Computed values

Compound; Symmetry; Case; Method; Remark; Result; measured
Ga4Br7; R-3m; (0001)-plane biaxial strain: +1.5%; DFT (r2SCAN); -; "cell parameter a 7.473 Å; lattice constant c 44.79 Å; ρ 3.855 g/cc; average nearest-neighbor distance ⟨d_NN⟩ 2.571 Å; minimum first-shell coordination distance d_min of Br 2.328 Å; maximum first-shell bond length around bromine 2.554 Å"; -
TaNbO5; Cm; -; GLLB-SC; -; m_h* (harmonic average over directions) 1.516 m_e; -
Ga3Ni2; P-3m1; -; DFT (LDA); -; ΔH_f -0.45 eV per atom; -
Cr8KO13; R-3; -; PBE+U; -; ΔH_f -2.23 eV per atom; -
Ti2CaO5; Pmmn; -; hybrid DFT (HSE06); -; calculated lowest direct band-gap energy E_dir 4.700 eV; -
Pd4GdAs6; C2/c; -; PBE+U; -; ΔH_f -0.48 eV per atom; -
BaZrSb6; C2/m; -1.2% biaxial strain in the (001) plane; PET-MAD-S 1.6 (machine-learned potential); -; cell volume per atom 31.5 Å^3/atom; -
ordered Ge0.5Si0.5O2; P321; -; revTPSS; -; calculated energy gap 4.18 eV; -
ordered Hf0.5Zr0.5S2; C2/m; (100)-plane biaxial strain: +0.5%; PET-OMat-S+D3(BJ) (machine-learned potential); -; cell volume per atom 21.8 Å^3/atom; -
MoWS2Te2; P-6m2; (0001)-plane biaxial strain: +1.6%; DFT (LDA); without LO-TO splitting; highest optical phonon frequency at Γ 424 cm-1; -
beta-bismuth monoiodide; C2/m; -; r2SCAN+D3(BJ); -; "cell parameter a 14.84 Å; b-axis length 4.374 Å; lattice constant c 10.62 Å; ρ 6.821 g/cc; average nearest-neighbor distance ⟨d_NN⟩ 3.081 Å; β (conventional cell) 108.4 °"; a = 14.353, b = 4.423, c = 10.476 Å (beta, monoclinic base-centred, single crystal, 296 K, single-crystal X-ray diffraction, on the paper's own axes)
MnKS2; C2/c; +0.8% uniaxial deformation along [100]; DFT (PBE); -; cell volume per atom 25.0 Å^3/atom; -
MoSTe; R3m; -; DFT (PBEsol); -; ΔH_f -0.58 eV per atom; -
InScCS; P3m1; -; RPBE; doubtful; m_h* (harmonic average over directions) 0.371 m_e; -
Ga3Sc3YN7; R3m; -; DFT (PBEsol); -; ΔH_f -1.18 eV per atom; -
Ag3NaI4; P-43m; (001)-plane biaxial strain: +1.5%; DFT (PBEsol); -; "m_h* (harmonic average over directions) 0.536 m_e; total energy per atom referenced to zero strain 0.617 meV atom⁻¹; average in-plane stress (tensile positive) 0.192 GPa"; -